| compound | symmetry | case | functional | remark | result | observed |
|---|---|---|---|---|---|---|
| HfSe2SnTe2 | - | ultrathin sheet, -1.5% in-plane biaxial strain | DFT-PBE | doubtful | work function 5.3 eV | - |
| magnesium zinc oxide (MgZnO2) | #160 | +0.8% isotropic strain within the (0001) plane | DFT (LDA) | - | computed band gap 1.6 eV | Mg0.5Zn0.5O (alloy): band gap = 4.5 eV (film) |
| GeS4Sb4 | #164 | - | DFT (LDA) | - | computed band gap 0.0 eV | - |
| AsSSe2Tl3 | #8 | at 8 GPa | DFT-PBEsol | - | lattice constant a 6.871 Å; lattice constant b 9.003 Å; lattice constant c 5.742 Å; density 9.218 g/cm³; mean distance to the nearest neighbour 2.588 Å; shortest distance from Se to its first shell of neighbours 2.403 Å | - |
| N4Si2Zr | #122 | - | DFT-PBE | - | lowest optical phonon at the zone centre (negative if imaginary) 113.2 cm⁻¹; mean electronic relative permittivity 6.827; long-wavelength refractive index (mean over directions) 2.613; birefringence (extraordinary less ordinary index) -0.143 | - |
| C2SiTi | #156 | - | PET-OMat-S (machine-learned potential) | - | energy of formation -0.1 eV per atom | - |
| β-silicon nitride | - | +1% axial strain along [0001] at fixed cross-section | non-SCC DFTB (tight binding) | - | energy relative to the unstrained cell 1.996 meV/atom; uniaxial stress, positive in tension 6.051 GPa | - |
| AsCaPRu2 | #107 | - | TPSS | - | computed band gap 0.0 eV | - |
| zirconium tin sulfide (ZrSn3S8) | - | ultrathin sheet | rSCAN | - | hole mass (harmonic mean over directions) 0.392 m_e | - |
| calcium carbide (Ca2C) | #166 | using the Ca2N cell parameters | PBE+D3 | - | computed band gap 0.0 eV | - |
| CaCdGeP2 | #186 | under uniaxial strain of +1% in the [11-20] direction | DFT-PBE | - | volume 24 Å³ per atom | - |
| magnesium germanium nitride | #160 | - | GW (G₀W₀@PBE) | - | computed band gap 1.3 eV | MgGeN2 (Pna21): band gap = 4.28 eV (film, optical transmittance) |